Simulation summary

crystal & symmetry & system & method & remark & calculated band gap [eV] & measured \\
\hline
Ag5 S3 & P2$_1$ & - & r2SCAN+rVV10 & - & 1.07 & - \\
ordered InTe$_{0.5}$S$_{2.5}$ & P1 & - & HSE & - & 2.59 & - \\
Er2 Mo1 O5 & C2/m & - & HSE & 4f levels left out & 1.24 & - \\
PtWO4 & Cmcm & no spin & HSE & - & 1.46 & - \\
C2 Hf1 N5 Sc1 & C2 & - & HSE06+D3 & - & 4.12 & - \\
Sb1 Se1 Te1 & C2/m & - & vdW-DF3-opt2 & - & 0.00 & - \\
Cs2 Pb1 Sn1 & C2/c & - & HSE & - & 1.32 & - \\
Co2 Ga3 Mn1 & P4/mmm & - & r²SCAN & - & 0.00 & - \\
Ba2 Ge1 O3 & P-3 & - & r²SCAN & - & 2.80 & - \\
Ag2SnTe3 & Fddd & - & r2SCAN+rVV10 & - & 0.00 & Ag2SnTe3 (phase not stated): band gap = 0.08 eV (electrical) \\
2H alpha-indium sesquiselenide & - & - & HSE & - & 1.34 & In2Se3 (α): band gap = 1.2 eV \\
rutile magnesium difluoride & P4$_2$/mnm & - & an optimally tuned hybrid & - & 13.46 & optical gap = 11.8 eV (single crystal) \\
BiBr & P-3m1 & - & HSE06 with spin-orbit coupling & - & 0.96 & BiBr (C2/m): band gap = 0.26 eV (4.2 K, scanning tunnelling spectroscopy away from step edges) \\
O5 Ti1 Zn3 & Pca2$_1$ & - & r²SCAN & - & 1.54 & - \\
La1 Mg1 O4 Y1 & P4/nmm & - & r²SCAN & - & 3.25 & - \\
Ac1 Ba1 S4 Ti1 & P4/nmm & - & HSE & - & 1.41 & - \\